Simulation summary

Experimentally, Nb2O5 (C2/c) has a volume of 11.91 Å³/atom (diffraction). Within HSE06, niobium pentoxide (P2/m) is found to have a volume of 12.1 Å³/atom.
NbTiCCl2 (P3m1) was studied in PBEsol, where its volume equals 16.5 Å³/atom.
NiSi3P3 (Imm2) was studied in r²SCAN, where its volume equals 17.6 Å³/atom.
Within PBE, Al2Pt2Mg (P-3m1) is found to have a volume of 17.1 Å³/atom.
In the lab, CsYCdSe3 (Cmcm) shows a volume of 30.91 Å³/atom (153 K, diffraction). CsYCdSe3 (Cmcm) was studied in r²SCAN, where its volume equals 32.1 Å³/atom.
Within r²SCAN, Lu4Pt3Si (Pmn21) is found to have a volume of 20.8 Å³/atom.
Within r²SCAN, Zn(BH4)2 (I4122) is found to have a volume of 13.1 Å³/atom.
Within r²SCAN, RuLuSi (Pnma) is found to have a volume of 17.0 Å³/atom.
Within r2SCAN+rVV10, MgK2Te2 (Ibam) is found to have a volume of 36.9 Å³/atom.
RbCsAsP2 (Fmmm) was studied in r²SCAN, where its volume equals 35.8 Å³/atom.
When CuTe2I (P21/c) is measured, the volume is 30.99 Å³/atom (diffraction). CuTe2I (P21/c) was studied in r2SCAN+rVV10, where its volume equals 32.9 Å³/atom.
HfTl2F6 (P-3m1) was studied in r²SCAN, where its volume equals 17.2 Å³/atom.
Zn3HgTe4 (P-43m) was studied in r2SCAN+rVV10, where its volume equals 29.7 Å³/atom.
Within r²SCAN, BeAuPd (P4/mmm) is found to have a volume of 13.3 Å³/atom.
Measurements on YSe (Fm-3m) find a volume of 23.76 Å³/atom (diffraction). Within r²SCAN, yttrium monoselenide (P63/mmc) is found to have a volume of 24.4 Å³/atom.
BiSbCl4 (I4) was studied in r2SCAN+rVV10, where its volume equals 28.2 Å³/atom.